Simulation summary

With DFT (PBEsol), we obtain for layered perovskite Li₂La₂Ti₃O₁₀ (at 4 GPa) a volume per atom of 11.0 Å³ per atom.

With DFT (PBEsol), we obtain for Zn₂Sc₃AlO₈ in R3̄m, no. 166 (+2% biaxial strain in the (0001) plane) a volume per atom of 11.5 Å³ per atom.

With DFT-LDA, we obtain for AlGaMgS4 in R3m a volume per atom of 19.5 Å³ per atom.

With DFT (PBEsol), we obtain for Ca₂Hf₂GeCl₅ in Immm, no. 71 a volume per atom of 22.4 Å³ per atom.

Calculations on Cs₂Ni₃P₂I₂ in Fmm2, no. 42 (at 2 GPa) with DFT-LDA yield a volume per atom of 24.1 Å³ per atom.

With MS2, we obtain for tetragonal perovskite lead titanate (remark: doubtful: it relaxed to a cell whose proportions differ from the given one's by over 8%) a volume per atom of 12.3 Å³ per atom. In the lab, it shows a volume of 12.62 Å³/atom (298 K, diffraction).

Calculations on RhAuBi₄ in I422, no. 97 with DFT (PBEsol) yield a volume per atom of 24.2 Å³ per atom.

With DFT (PBE), we obtain for Ti₂NbN₃ in C2/m, no. 12 a volume per atom of 10.0 Å³ per atom.